Calculated properties

compound, space group, system, theory, remark, result, expt.
K2Li4AsSb, Pmm2, -, WC, -, formation energy per atom -0.62 eV per atom, -
Ti2Ni, #139, under biaxial strain of +1.2% in the (001) plane, EAM (force field), -, strain energy 0.521 meV atom⁻¹; average of the two in-plane principal stresses (tension taken as positive) 0.471 GPa, -
KLuSe2, #164, under biaxial strain of +1% in the (10-10) plane, hybrid DFT (HSE06), -, calculated direct band gap 3.332 eV, -
YInCO, #166, -, DFT-PBEsol, without LO-TO splitting, highest optical phonon frequency at Γ 576 cm-1, -
HfAuAl, #187, -, DFT-PBEsol, -, elastic Debye temperature θ_D 305.4 K, -
N2SeS2O2, C2/c, at 0.5 GPa, PET-OMat-S+D3(BJ) (machine-learned potential), without LO-TO splitting, highest optical phonon frequency at Γ 1119 cm-1, -
HfPd2, #71, lattice parameters set to TaPd2 values, r2SCAN+rVV10+SOC, -, electronic DOS in a window of about ±0.2 eV centered on the Fermi energy 0.499 states/eV per atom; ⟨v_F⟩ 5.022 10⁵ m/s, -
lithium azide, #12, -, DFT (r2SCAN), -, a-axis length 5.666 Å; b-axis length 3.223 Å; c 5.275 Å; crystal density 1.900 g/cm³; mean NN distance 1.429 Å; β angle of the conventional unit cell 117.3 degrees, "a = 5.627, b = 3.319, c = 4.979 Å (on the paper's own axes), density = 1.84 g/cm³ (monoclinic)"
ordered In1.5Al0.5O3, #187, under uniaxial strain of +0.8% in the [11-20] direction, DFT-PBEsol, -, atomic volume 12.2 Å^3/atom, -
IrSn2, #140, -, r2SCAN+rVV10, -, atomic volume 19.6 Å^3/atom, IrSn2 (Fm-3m): volume = 21.22 Å³/atom (diffraction)
ordered SrTe0.25Se0.75, #166, lattice parameters set to Ba4TeSe3 values, DFT (r2SCAN), -, "softest optical mode frequency at q = 0 (negative if unstable) 39.53 cm-1; orientationally averaged electronic relative permittivity ε_r,∞ 4.616; zero-frequency electronic refractive index (directional average) 2.148; n_e − n_o -0.003", -
MgLa2TlN, #123, -, AM05, -, electronic DOS in a window of about ±0.2 eV centered on the Fermi energy 0.346 states/eV per atom, -
Co5Si, #10, -, MACE-MPA-0 (machine-learned potential), -, maximum zone-centre vibrational frequency of the computational cell 281.0 cm-1, -
lead tetrafluoride, #43, lattice parameters set to ZrF4 values, DFT (r2SCAN), -, "softest optical mode frequency at q = 0 (negative if unstable) 41.71 cm-1; orientationally averaged electronic relative permittivity ε_r,∞ 2.740; zero-frequency electronic refractive index (directional average) 1.655", -
AgBS2, #15, -, HSE06+D3, -, a-axis length 7.508 Å; b-axis length 9.115 Å; c 5.182 Å; crystal density 3.850 g/cm³; mean NN distance 2.037 Å; β angle of the conventional unit cell 117.2 degrees, -
LuIr4Au, #216, -, DFT-PBEsol, without LO-TO splitting, highest optical phonon frequency at Γ 263 cm-1, -